When HfZr4S5Se5 (P3m1) is calculated with PBE+D3(BJ), the formation energy from the elements is -1.52 eV per atom.
We ran HSE06@PBE on Al3P2As (Imm2, #44) and found that its calculated lowest direct band-gap energy E_dir is 2.278 eV.
We ran MACE-MPA-0 (machine-learned potential) on TaW2Co2 (I4/mmm, #139) and found that its mean atomic volume is 14.2 Å^3/atom.
When Bi2FeAlO6 (R3, #146) (uniaxial [0001] strain of +2.25%) is calculated with DFT-PBEsol (remark: not the ground state), the mean atomic volume is 11.9 Å^3/atom.
We ran EAM (force field) on Fe9CoPtPd (Pm, #6) (uniaxial [001] strain of -0.8%) and found that its mean atomic volume is 11.7 Å^3/atom.
When B2NP (P-6m2, #187) (pressurized to 4.5 GPa) is calculated with vdW-DF, the mean atomic volume is 12.6 Å^3/atom.
We ran SevenNet-l3i5 (machine-learned potential) on MgLaLuGe2 (Cmmm, #65) (remark: without LO-TO splitting) and found that its highest optical phonon frequency at Γ is 217 cm^-1.
When hexagonal rubidium arsenide (biaxially strained by +2% in the (0001) plane) is calculated with MACE-MPA-0 (machine-learned potential) (remark: without LO-TO splitting), the highest optical phonon frequency at Γ is 92 cm^-1.
When In3SbP2 (I-4m2, #119) (biaxially strained by -1.5% in the (110) plane) is calculated with DFT (LDA), the calculated band-gap energy is 0.00 eV.
When ScCu2PS2 (I4/mmm, #139) is calculated with DFT-PBEsol, the D(E) averaged from about 0.2 eV below to about 0.2 eV above EF is 0.732 states/eV per atom.
We ran SevenNet-0 (machine-learned potential) on InNaO (P4/mmm, #123) and found that its mean atomic volume is 17.4 Å^3/atom.
We ran EAM (force field) on L10 NiFe (P4/mmm) and found that its mean atomic volume is 11.3 Å^3/atom. Experiment gives it a volume of 11.49 Å³/atom (diffraction).
We ran SevenNet-0+D3(BJ) (machine-learned potential) on ScGaAlInO6 (R3, #146) (uniaxial [0001] strain of -0.75%) and found that its energy relative to the unstrained structure is 0.359 meV per atom and its uniaxial stress (tension positive) is -1.464 GPa.
When KYHf2O6 (P4/mmm, #123) is calculated with DFT-PBEsol (remark: doubtful), the harmonic mean of the directional hole effective masses is 1.248 mₑ.
When SnOS (P4/nmm, #129) is calculated with PBE+D3(BJ), the formation energy from the elements is -0.76 eV per atom.
When NiPt (P-6m2, #187) is calculated with vdW-DF-C09, the mean atomic volume is 13.1 Å^3/atom.